Computed values

- B2 TiAl, double counting: fixed, bands: r2scan, kelvin: 600: r²SCAN+DMFT at 600 K with a fixed double counting, paramagnetic DMFT-calculated electronic gap of the paramagnet 0.0 eV, m*/m_DFT from DMFT 1.20, linear specific-heat coefficient γ (DMFT, per f.u.) 5.3 mJ/(mol K²), long-time μ_loc (DMFT) 0.19 μ_B, DMFT local moment μ_loc (instantaneous) 1.609 μ_B [measured: TiAl (P4/mmm): band gap 0 eV (metallic, no gap)]
- tetragonal Ru3Si in #123: PBEsol+DMFT at 600 K with a fixed double counting, paramagnetic DMFT-calculated electronic gap of the paramagnet 0.0 eV, m*/m_DFT from DMFT 1.18, linear specific-heat coefficient γ (DMFT, per f.u.) 7.6 mJ/(mol K²), DMFT local moment μ_loc (instantaneous) 1.616 μ_B, long-time μ_loc (DMFT) 0.16 μ_B
- tetragonal Pd4S in #114: PBEsol+DMFT at 600 K with a fixed double counting, paramagnetic DMFT-calculated electronic gap of the paramagnet 0.0 eV, m*/m_DFT from DMFT 1.09, linear specific-heat coefficient γ (DMFT, per f.u.) 6.3 mJ/(mol K²), maximum instantaneous local moment along a single axis (DMFT) 0.71 μ_B, largest dynamically screened local magnetic moment along a single axis in the paramagnetic phase (DMFT) 0.00 μ_B
- orthorhombic TiGeSi in #43, double counting: fixed, bands: pbesol, kelvin: 600: PBEsol+DMFT at 600 K with a fixed double counting, paramagnetic DMFT-calculated electronic gap of the paramagnet 0.0 eV, m*/m_DFT from DMFT 1.12, linear specific-heat coefficient γ (DMFT, per f.u.) 3.1 mJ/(mol K²), largest dynamically screened local magnetic moment along a single axis in the paramagnetic phase (DMFT) 0.09 μ_B, maximum instantaneous local moment along a single axis (DMFT) 1.64 μ_B
- tetragonal HfNi2B2 in #139: PBEsol+DMFT at 600 K with a fixed double counting, paramagnetic DMFT-calculated electronic gap of the paramagnet 0.0 eV, m*/m_DFT from DMFT 1.19, linear specific-heat coefficient γ (DMFT, per f.u.) 6.3 mJ/(mol K²), maximum instantaneous local moment along a single axis (DMFT) 1.07 μ_B, largest dynamically screened local magnetic moment along a single axis in the paramagnetic phase (DMFT) 0.09 μ_B
- tetragonal V2Ru3In in #123: PBEsol+DMFT at 600 K with a fixed double counting, paramagnetic DMFT-calculated electronic gap of the paramagnet 0.0 eV, m*/m_DFT from DMFT 1.24, linear specific-heat coefficient γ (DMFT, per f.u.) 20.1 mJ/(mol K²), maximum instantaneous local moment along a single axis (DMFT) 1.80 μ_B, largest dynamically screened local magnetic moment along a single axis in the paramagnetic phase (DMFT) 0.25 μ_B
- MgCu2-type YNi2: r²SCAN+DMFT at 600 K with a fixed double counting, paramagnetic DMFT-calculated electronic gap of the paramagnet 0.0 eV, m*/m_DFT from DMFT 1.18, linear specific-heat coefficient γ (DMFT, per f.u.) 2.7 mJ/(mol K²), maximum instantaneous local moment along a single axis (DMFT) 1.00 μ_B, largest dynamically screened local magnetic moment along a single axis in the paramagnetic phase (DMFT) 0.02 μ_B
- orthorhombic Mo2NiB2: r²SCAN+DMFT at 600 K with a fixed double counting, paramagnetic DMFT-calculated electronic gap of the paramagnet 0.0 eV, m*/m_DFT from DMFT 1.13, linear specific-heat coefficient γ (DMFT, per f.u.) 4.4 mJ/(mol K²), DMFT local moment μ_loc (instantaneous) 1.719 μ_B, long-time μ_loc (DMFT) 0.09 μ_B [measured: band gap 0 eV (metallic, no gap)]